* RhTe2 (rhodium telluride) [Pnnm], uniaxial strain ε = +1% along [010]: PBEsol+SOC (remark: doubtful: the average over energy may be far from the value at the Fermi level itself, and can even change the other way) electronic density of states near the Fermi level (within about 0.2 eV) 0.758 states/eV per atom
* ordered K0.8Li0.2F [R-3m]: SevenNet-0 (machine-learned potential) (remark: without LO-TO splitting) ω_max(Γ) 396 cm-1
* β-Y2Si2O7 [C2/m], +1.5% biaxial strain in the (001) plane: DFT (PBEsol) lattice parameter along the a axis 6.961 Å, cell parameter along the b axis 9.100 Å, length of lattice vector c 4.662 Å, density 3.981 g/cm^3, mean nearest-neighbor separation 1.749 Å, distance from silicon to the closest atom in its first coordination shell 1.634 Å; vs lab value: Y2Si2O7 (C2/m): a = 6.873, b = 8.97, c = 4.718 Å (298 K, on the paper's own axes); unstrained Y2Si2O7 (β, C2/m): density = 4.02 g/cm³ (theoretical (X-ray) density)
* SnHf2SiO8 [P2]: DFT (LDA) (remark: doubtful: it includes the strain energy of another functional's geometry) ΔH_f -3.11 eV atom⁻¹
* CdSc2O4 (cadmium scandium oxide) [Fd-3m]: DFT (LDA) (remark: doubtful: it includes the strain energy of another functional's geometry) ΔH_f -3.13 eV atom⁻¹
* delta-MoN [P63mc], -2% isotropic strain within the (0001) plane: DFT (LDA) theoretical VBM–CBM gap 0.00 eV; vs lab value: unstrained MoN (hexagonal, ordered, P63mc): band gap = 0 eV (a metal, no gap)
* TiFeBiPbO6 [Imm2], +2% isotropic strain within the (001) plane: DFT (r2SCAN) total magnetic moment per atom 0.50 μB/atom
* HfB [Fm-3m], on the lattice of HfC: DFT (PBEsol) isotropic Poisson ratio (VRH) 0.312, longitudinal sound velocity v_l (polycrystalline) 5.861 km/s, S-wave velocity of the polycrystalline material 3.064 km/s, θ_D^el 442.7 K
* ScCrH2 [Pmmm]: DFT (PBEsol) density 4.108 g/cm^3, mean nearest-neighbor separation 1.812 Å, lattice parameter along the a axis 2.970 Å, cell parameter along the b axis 3.177 Å, length of lattice vector c 4.241 Å, average distance from the Cr site to its 4 nearest neighbors 1.757 Å
* Ti5NbC3N3 [Cm], -2.4% uniaxial strain along [100]: rev-vdW-DF2 theoretical VBM–CBM gap 0.00 eV
* ordered Sc0.75Ga0.25N [R-3m]: DFT (PBEsol) ε_s 48.2
* NbP (niobium phosphide) [P63/mmc]: DFT (PBE) electronic density of states near the Fermi level (within about 0.2 eV) 0.666 states/eV per atom, average Fermi velocity 3.539 10⁵ m/s
* Sc2Sb2S3Te3 [Cm]: PBE+D3(BJ) ΔH_f -0.91 eV atom⁻¹
* EuMoB3 (europium molybdenum boride) [P21/m]: PBE+U largest atomic spin magnetic moment 6.710 μB
* HfZr2Nb2N5 (hafnium zirconium niobium nitride) [Cm], uniaxial strain ε = +3% along [010]: DFT (PBEsol) longest Hf–X distance (X = first-shell neighbor) 2.278 Å, strain averaged over the two transverse directions -0.847 %
* fluorite ZrO2: DFT (PBEsol) ΔH_f -3.50 eV atom⁻¹; vs lab value: ZrO2 (baddeleyite, P21/c): formation enthalpy = -258.2 kcal/mol
* NiIrGeSi [Pm]: MACE-MPA-0 (machine-learned potential) ΔH_f -0.46 eV atom⁻¹
* InCuO (indium copper oxide) [P2/c], uniaxial strain ε = +1.5% along [100]: DFT (PBEsol) (remark: doubtful) uniaxial stress (tension positive) 0.373 GPa
* AlBP2 [P-6m2], P = 4.5 GPa: PBE+D3(BJ) theoretical VBM–CBM gap 0.00 eV
* Mg2AgGe (magnesium silver germanide) [F-43m]: DFT (r2SCAN) electronic density of states near the Fermi level (within about 0.2 eV) 0.448 states/eV per atom, average Fermi velocity 8.708 10⁵ m/s
* LiGaW2O8 [P2/c], +4.5% shear strain between [001] and [010]: DFT (PBEsol) theoretical VBM–CBM gap 3.16 eV
* Pt2Ni3Cu5 intermetallic [C2/m], uniaxial strain ε = -1.5% along [100]: DFT (PBE) volume per atom 12.4 Å3/atom
* Sr2TiRuO6 (strontium titanium ruthenium oxide) [P4/mmm], +0.8% isotropic strain within the (001) plane: PET-OMat-S (machine-learned potential) volume per atom 12.5 Å3/atom
* Li6MgCl8 (lithium magnesium chloride) [Fm-3m], -2.25% isotropic strain within the (110) plane: DFT (LDA) density 2.402 g/cm^3, mean nearest-neighbor separation 2.438 Å, distance from magnesium to the closest atom in its first coordination shell 2.433 Å, longest Mg–X distance (X = first-shell neighbor) 2.445 Å, strain component in the direction normal to (110) 1.507 %